Simulation summary

Task: estimate the Stillinger-Weber (force field) result for Hg2ZnTe3 [Imm2, no. 44].
Answer: average volume per atom 32 Å^3/atom

Task: estimate the DFT (PBEsol) result for Sr2TiNbO6 [I4/m, no. 87].
Answer: average volume per atom 12 Å^3/atom

Q: What does DFT (PBEsol) give for Ti2Ga [P6_3/mmc, no. 194]?
A: The average volume per atom is 16 Å^3/atom.
In the lab, it shows a volume of 16.15 Å³/atom (diffraction).

Task: estimate the MACE-MPA-0 (machine-learned potential) result for TiTaO4 [I-4m2, no. 119].
Answer: average volume per atom 13 Å^3/atom

Task: estimate the MEAM (force field) result for Co3Pd [Imm2].
Answer: average volume per atom 12 Å^3/atom

Task: estimate the DFT (PBE) result for GaAl3Sb4 [R3m, no. 160].
Answer: average volume per atom 30 Å^3/atom

Task: estimate the PET-OMat-S (machine-learned potential) result for TaVTe5Se3 [P1, no. 1].
Answer: average volume per atom 27 Å^3/atom

Task: estimate the DFT (PBEsol) result for β-Cu2HgI4 [I-42m].
Answer: average volume per atom 33 Å^3/atom
Experimentally, it has a volume of 32.45 Å³/atom (diffraction).

Task: estimate the PET-OMat-S (machine-learned potential) result for ZnCd2WN4 [Pc, no. 7].
Answer: average volume per atom 15 Å^3/atom

Q: What does PET-OMat-S (machine-learned potential) give for Na3BS3 [C2/c]?
A: The average volume per atom is 21 Å^3/atom.
Experimentally, Na3BS3 (C2/c) has a volume of 20.90 Å³/atom (diffraction).

Q: What does DFT (PBEsol) give for Ag4BC3 [P-6m2, no. 187]?
A: The average volume per atom is 13 Å^3/atom.

Q: What does MACE-MPA-0 (machine-learned potential) give for BeCo2Si [Fm-3m, no. 225]?
A: The average volume per atom is 10 Å^3/atom.